First-principles data

[SevenNet-0 (machine-learned potential)] rhombohedral BaYB₂O₆ in R3̄, no. 148: compression modulus = 64 GPa
[MACE-MPA-0 (machine-learned potential)] wurtzite ZnO in P63mc, +1.2% biaxial strain in the (10-10) plane (remark: without LO-TO splitting): ω_max(Γ) = 496 cm⁻¹; vs experiment: unstrained ZnO (P63mc): highest zone-centre phonon = 551.7 cm⁻¹ (single crystal, 10 K, inelastic neutron scattering)
[DFT (r2SCAN)] monoclinic Ag₄AuSn in C2, no. 5, [001] axis strained uniaxially by -3.6%: unit cell dimension a = 8.861 Å, cell parameter along the b axis = 5.174 Å, c-axis lattice parameter = 5.451 Å, ρ = 11.40 g/cc, nearest-neighbor distance averaged over all atoms = 2.863 Å, minimum distance from Ag to its nearest neighbors = 2.861 Å
[PBEsol+DMFT] tetragonal NiPt₂Pd in P4/mmm, no. 123: maximum long-time d-shell magnetic moment in the paramagnetic phase = 0.374 Bohr magnetons, max. instantaneous d moment = 1.077 Bohr magnetons, quasi-particle mass in units of the bare band mass = 1.387
[hybrid DFT (HSE06)] orthorhombic NbPS in Immm, no. 71: calculated bandgap energy = 0.00 eV; vs experiment: band gap = 0 eV (a metal, no gap)
[DFT (PBEsol)] hexagonal NaBC in P6₃/mmc, no. 194: ΔH_f = -0.03 eV atom⁻¹
[hybrid DFT (HSE06)] tetragonal SrMgO₂ in P4/mmm, no. 123: average electron effective mass = 0.30 m_e
[RS-DDH] GeIBr2 in C2/m, at 8 GPa: calculated bandgap energy = 2.88 eV
[HISS] monoclinic Pb₆S₅ in C2/m, no. 12, biaxially strained by +2% in the (001) plane: volume per atom = 27.9 Å^3/atom
[DFT (r2SCAN)] K2SeO3 in P-3m1: ΔH_f = -1.60 eV atom⁻¹; vs experiment: K2SeO3 (phase not stated): formation enthalpy = -979.5 kJ/mol (298 K)
[DFT (r2SCAN)] BaCuYSe3 in P21/m (remark: doubtful): hole effective mass (harmonic mean over directions) = 0.921 m_e
[PBEsol+SOC] triclinic CrBr₂Cl in P1, no. 1: maximum spin magnetic moment on a single atom = 2.902 Bohr magnetons, maximum absolute local orbital moment = 0.008 Bohr magnetons
[MACE-MPA-0 (machine-learned potential)] TaVAl in Imma: compression modulus = 159 GPa
[SevenNet-l3i5 (machine-learned potential)] rhombohedral SrIrZn₂ in R3m, no. 160, biaxially strained by -4.5% in the (0001) plane: elastic strain energy = 55.74 meV atom⁻¹, mean in-plane stress (negative in compression) = -8.625 GPa
[DFT (r2SCAN)] trigonal magnesium orthogermanate (Mg₂GeO₄) in P3̄m1, no. 164: ΔH_f = -2.54 eV atom⁻¹
[optB88-vdW] trigonal Zr₃Se₄Te₂ in P3̄m1, no. 164: D(E) averaged from about 0.2 eV below to about 0.2 eV above E_F = 0.225 states/eV per atom
[WC] WMoAl10 in P312: volume per atom = 15.2 Å^3/atom
[PET-MAD-S 1.6 (machine-learned potential)] rhombohedral RaPdF₆ in R3̄m, no. 166: volume per atom = 14.9 Å^3/atom
[DFT (PBEsol)] orthorhombic Ca₂MnO₃ in Immm, no. 71: net magnetization = 0.51 μB/atom
[DFT (PBEsol)] hexagonal V₃ZnC₂ in P6₃/mmc, no. 194: D(E) averaged from about 0.4 eV below to about 0.4 eV above E_F = 0.553 states/eV per atom, G_Hill = 137.5 GPa, Young's modulus E in the Hill approximation = 336.2 GPa, elastic constant C11 = 419.7 GPa, elastic constant C12 = 93.33 GPa, elastic constant C13 = 123.2 GPa
[DFT (r2SCAN)] InNiBi in F-43m: volume per atom = 21.7 Å^3/atom
[PET-OMAD-S+D3(BJ) (machine-learned potential)] rhombohedral sodium azide, initial symmetry R3m: relative energy E_rel (reference: R3̄m structure) = 0.00 meV atom⁻¹
[PBE0-1/3] InGaSSe in Cm: calculated lowest direct bandgap = 2.352 eV
[DFT (PBEsol)] tetragonal Ag₂ZnPbSe₄ in I4̄, no. 82 (remark: without LO-TO splitting): ω_max(Γ) = 202 cm⁻¹
[DFT (PBEsol)] tetragonal Au₂Cu₂SnSb in I4mm, no. 107: min. optical phonon freq. at Γ (imag. as negative) = 26.63 cm⁻¹
[DFT (PBEsol)] orthorhombic ordered Ga₀.₅Al₀.₅P₀.₂₅As₀.₇₅ in Fmm2, no. 42, biaxially strained by -1.5% in the (001) plane: static dielectric constant ε_0 = 12.8
[DFT (PBEsol)] double perovskite LiLa₂NbO₆, biaxially strained by -1% in the (001) plane: elastic strain energy = 1.323 meV atom⁻¹, mean in-plane stress (negative in compression) = -1.697 GPa
[SevenNet-l3i5 (machine-learned potential)] tetragonal AgNiGaAl in P4mm, no. 99: volume per atom = 14.7 Å^3/atom
[DFT (PBEsol)] tetragonal Ti₂ZnIn in P4/mmm, no. 123 (remark: without LO-TO splitting): ω_max(Γ) = 287 cm⁻¹
[SevenNet-l3i5 (machine-learned potential)] rhombohedral ordered PbZnS₁.₅Te₀.₅ in R3m, no. 160: ΔH_f = -0.49 eV atom⁻¹
[MACE-MPA-0 (machine-learned potential)] trigonal LaZrNbO₆ in P312, no. 149: volume per atom = 14.9 Å^3/atom
[Stillinger-Weber (force field)] monoclinic ordered Cd₀.₂₅Zn₀.₇₅Se₀.₂₅Te₀.₅S₀.₂₅ in Pm, no. 6: compression modulus = 72 GPa